DFT results

Compound & Symmetry & Case & experiment & Method & Remark & Result \\
\hline
ZrV2B6 & P6/mmm & - & - & r²SCAN & - & net magnetic moment 0.0 μB per atom \\
NaNbB$_{2}$O$_{6}$ & #167 & - & - & r²SCAN & - & computed band gap 3.8 eV \\
lithium calcium silicate & #121 & - & - & PBEsol & - & computed band gap 5.4 eV \\
thulium sesquisulfide & #167 & - & - & HSE06 & 4f levels left out & computed least direct gap 3.74 eV \\
HgAu$_{2}$Pd$_{5}$ & #139 & - & - & PBE & - & net magnetic moment 0.0 μB per atom \\
Mn$_{2}$ZnO$_{3}$ & #9 & - & - & r²SCAN & - & density 4.92 g/cm³; cohesive energy 4.54 eV/atom \\
BeCu$_{3}$I$_{5}$ & #1 & - & - & HSE06 & - & computed least direct gap 3.37 eV \\
Rh$_{4}$La$_{13}$Sb$_{9}$Se$_{4}$ & #146 & - & - & PBEsol & - & volume 29 Å³ per atom \\
Cu$_{3}$AsSe$_{4}$ & #31 & - & Cu3AsSe4 (I-42m): formation enthalpy = -150 kJ/mol (at 298 K, by electromotive force measurements) & r²SCAN & - & formation energy -0.2 eV per atom \\
β-SeO2 & Pmc21 & temperature: 300 & - & Boltzmann equation in PET-MAD, on a structure that the potential relaxed and DFT didn't & - & mean lattice thermal conductivity at 300 K by the Boltzmann equation in a learned potential 1.69 W/(m K); lattice thermal conductivity in its best direction at 300 K by the Boltzmann equation in a learned potential 3.26 W/(m K); lattice thermal conductivity in its worst direction at 300 K by the Boltzmann equation in a learned potential 0.78 W/(m K); ratio of the best direction's lattice thermal conductivity to the worst's at 300 K by the Boltzmann equation in a learned potential 4.18; mean lattice thermal conductivity with one isotope of each element at 300 K by the Boltzmann equation in a learned potential 1.70 W/(m K); mean width of the phonons, as a share of their frequency, at 300 K by the Boltzmann equation in a learned potential 4.2 % \\
NiCs$_{2}$O$_{2}$ & #139 & - & - & r²SCAN & - & volume 26 Å³ per atom \\
TlCdI3 & Pnma & - & - & r2SCAN+rVV10 & - & density 6.44 g/cm³; energy above competing phases 2 meV/atom; cohesive energy 2.33 eV/atom \\
GaPtTi & #194 & spin polarisation off & - & r²SCAN & - & shear modulus 60 GPa; Young's modulus 162 GPa \\
NbBF$_{8}$ & #42 & - & - & r²SCAN & - & formation energy -3.2 eV per atom \\
VNaO$_{2}$ & #88 & - & - & r2SCAN+U & - & spin polarisation of a current along its best direction 0.0 %; largest altermagnetic splitting 0.00 eV; mean altermagnetic splitting 0.000 eV; lead of the best altermagnetic order over the best other -1.3 meV per magnetic atom \\
Pd$_{2}$MnYSb$_{2}$ & #115 & - & - & PBE & - & net magnetic moment 0.7 μB per atom \\
vanadium monoxide & #189 & - & VO (Fm-3m): cohesive energy = 1195 kJ/mol (heats of formation); VO (cubic, defect NaCl type, Fm-3m): density = 5.76 g/cm³ & r²SCAN & - & density 5.40 g/cm³; energy above competing phases 202 meV/atom; cohesive energy 5.80 eV/atom \\
potassium antimonide & #176 & - & - & PBE & - & net magnetic moment 0.0 μB per atom \\
CoSc$_{2}$C$_{3}$ & #38 & - & - & r²SCAN & - & shear modulus 114 GPa; Young's modulus 284 GPa \\
Cu$_{2}$Na$_{2}$TeO$_{6}$ & #12 & - & - & r²SCAN & - & density 4.88 g/cm³; cohesive energy 3.94 eV/atom \\
rubidium perrhenate & #121 & - & RbReO4 (I41/a): formation enthalpy = -1102.9 kJ/mol (298 K) & optB86b-vdW & - & formation energy -2.0 eV per atom \\
CsPdCl3 & P63/mmc & - & - & r2SCAN+rVV10 & - & formation energy -1.4 eV per atom \\
CoCs$_{2}$O$_{3}$ & #11 & - & - & r2SCAN+U & - & density 4.31 g/cm³; energy above competing phases 25 meV/atom \\
CuSi2O5 & Cmc21 & - & - & r2SCAN+D4 & the magnetic order is undecided & largest atomic moment 0.69 μB; magnetisation 0.00 T; lead of parallel spins over the best other order 0.0 meV per magnetic atom \\
FeMnCl$_{4}$ & #18 & - & - & r2SCAN+U & - & density 3.18 g/cm³; energy above competing phases 21 meV/atom \\
Sr2HgF6 & P-62m & - & - & G0W0 with spin-orbit coupling & - & computed band gap 6.3 eV \\
RbSbO$_{2}$ & #15 & - & - & HSE06 & - & net magnetic moment 0.0 μB per atom \\
Sr$_{2}$B$_{3}$H$_{12}$F & #63 & - & - & r²SCAN & - & volume 11 Å³ per atom \\
CrOF2 & Cc & - & - & r2SCAN+U & - & density 4.05 g/cm³; energy above competing phases 108 meV/atom \\
Ca$_{7}$N & #166 & - & - & r2SCAN+rVV10 & - & computed band gap 0.0 eV \\
CeFe3Si2 & P6/mmm & - & - & r²SCAN & - & largest atomic moment 2.31 μB; magnetisation 0.00 T; size of the spin polarisation at Fermi level 0.0 % \\
elpasolite CoKCs$_{2}$F$_{6}$ & - & - & - & r2SCAN+U & - & computed least direct gap 2.49 eV \\